Q: What does PET-OMat-S (machine-learned potential) give for monoclinic Cd4 Mg1 Se5 Te1 Zn1 (space group Cm) (-2% biaxial strain parallel to (001))?
A: The strain energy is 4.649 meV per atom and the average in-plane normal stress (+ tensile, − compressive) is -1.285 GPa.

Task: estimate the HSE06 hybrid DFT result for tetragonal Au4 Rh5 (space group I4/mmm).
Answer: theoretical VBM–CBM gap 0.0 eV

Task: estimate the mTASK result for Cs2K3NaH4F2 (space group C2).
Answer: effective mass of electrons 0.82 m_e

Task: estimate the GGA-PBEsol result for rhombohedral Bi1 Li2 Rb1 (space group R3m) (remark: without LO-TO splitting).
Answer: highest optical phonon frequency at Γ 367 cm⁻¹

Task: estimate the GGA-PBEsol result for MgZnSi2As4 (space group Pc) (remark: doubtful).
Answer: mean high-frequency relative permittivity 11.43 and n_avg (long-wavelength limit, mean over directions) 3.380

Task: estimate the GGA-PBEsol result for tetragonal Ag4 B1 C1 (space group P4/mmm).
Answer: formation enthalpy 1.1 eV atom⁻¹

Task: estimate the GGA-PBEsol result for Ni4GeSi (space group P4mm).
Answer: theoretical VBM–CBM gap 0.0 eV

Task: estimate the AM05 result for hexagonal Cu1 La1 O2 (space group P63/mmc).
Answer: Voigt–Reuss–Hill shear modulus 27.68 GPa, modulus of elasticity (Hill average) 76.47 GPa, elastic tensor component C11 164.1 GPa, elastic tensor component C12 69.87 GPa and elastic tensor component C13 75.10 GPa

Task: estimate the GAM result for cubic Cu1 Pt1 Ta1 Zn1 (space group F-43m).
Answer: atomic volume 15 Å^3/atom

Task: estimate the PET-MAD-S 1.6 (machine-learned potential) result for tetragonal Mo1 Ta2 Zn1 (space group P4/mmm).
Answer: B_0 180 GPa

Q: What does r2SCAN+D4+SOC give for CuAgGa4As2S4 (space group C222)?
A: The atomic volume is 21 Å^3/atom.

Q: What does HSE06 hybrid DFT give for Ag2ZnSiSTe3 (space group Cm)?
A: The theoretical VBM–CBM gap is 1.0 eV.

Q: What does PET-OMat-S (machine-learned potential) give for Sc2C (space group P-3m1) (+0.5% biaxial strain in the (0001) plane)?
A: The frequency of the lowest Γ-point optical mode (negative values denote imaginary frequencies) is 198.2 cm⁻¹.

Q: What does HISS give for tetragonal Pt3 Re1 (space group I4/mmm)?
A: The B_0 is 346 GPa.

Task: estimate the GGA-PBEsol result for K3Ag2AuCl6 (space group C2/m).
Answer: atomic volume 37 Å^3/atom

Task: estimate the r2SCAN meta-GGA result for monoclinic Ni1 Si1 V1 (space group C2/m) (in the TaNiSi lattice).
Answer: electron-phonon interaction constant lambda 0.585 and electron mean free path at 300 K 2.362 nm

Q: What does rev-vdW-DF2 give for rhombohedral ordered GaTe0.5Se0.5 (space group R3m) (+3% biaxial strain parallel to (0001))?
A: The strain energy is 11.77 meV per atom and the average in-plane normal stress (+ tensile, − compressive) is 2.310 GPa.

Task: estimate the HSE06+BSE result for cubic CaF2 (+1.5% strain along [110], no Poisson relaxation).
Answer: lowest direct exciton binding energy 1.320 eV, energy of the first bright exciton 8.240 eV and refractive index at λ = 589 nm from the Bethe–Salpeter equation 1.571
In experiments on unstrained CaF2 (Fm-3m), the exciton binding energy is 1 eV (single crystal, from exciton peak to conduction band bottom, spectra accuracy about 0.6 eV, X-ray emission/quantum yield spectra) and the refractive index is 1.42 (approximate, infrared).

Task: estimate the r2SCAN meta-GGA result for tetragonal ordered Cs0.5K0.5NaTe (space group P4mm) (+1.2% biaxial strain parallel to (110)).
Answer: strain energy 1.087 meV per atom and average in-plane normal stress (+ tensile, − compressive) 0.370 GPa

Q: What does HSE06 hybrid DFT give for Sc5Co4Ni (space group P4/mmm)?
A: The net magnetization is 0.1 μB per atom.

Task: estimate the HSE12s result for tetragonal Cu3 Zr2 (space group P4/nmm).
Answer: theoretical VBM–CBM gap 0.0 eV

Q: What does MS-B86bl give for NbPd (space group P4/nmm)?
A: The atomic volume is 16 Å^3/atom.

Q: What does PBEsol+DMFT give for VCrSe4 (space group P2/m)?
A: The theoretical VBM–CBM gap is 0.0 eV.

Task: estimate the PET-MAD-S 1.6 (machine-learned potential) result for orthorhombic ZnGeN2 (+1% strain applied along the [100] axis).
Answer: atomic volume 11 Å^3/atom
When unstrained ZnGeN2 (Pna21) is measured, the volume is 11.40 Å³/atom (diffraction).